First-principles data

Q: What does DFT (PBEsol) give for Ba2SrAu3O6 (No. 12)?
A: The V/N is 21 Å^3/atom.

Task: estimate the DFT (PBEsol) result for laurionite-type BaHOCl (remark: doubtful: this method may have relaxed the cell to another structure than the given one).
Answer: V/N 17 Å^3/atom

Task: estimate the hybrid DFT (HSE06) result for BiPO4 (No. 63).
Answer: V/N 14 Å^3/atom
As measured, BiPO4 (P21/m) has a volume of 13.44 Å³/atom (diffraction).

Q: What does DFT (PBEsol) give for MgCdHgTe3 (No. 8)?
A: The V/N is 34 Å^3/atom.

Q: What does DFT (PBEsol) give for Mn2Al5Cd7 (No. 5)?
A: The V/N is 18 Å^3/atom.

Task: estimate the rVV10 result for Hf2TiTe6 (No. 148).
Answer: V/N 30 Å^3/atom

Task: estimate the DFT (PBEsol) result for CoNi5Ga2 (I4/mmm).
Answer: V/N 11 Å^3/atom

Q: What does DFT (PBEsol) give for SrPd2In (P63/mmc)?
A: The V/N is 23 Å^3/atom.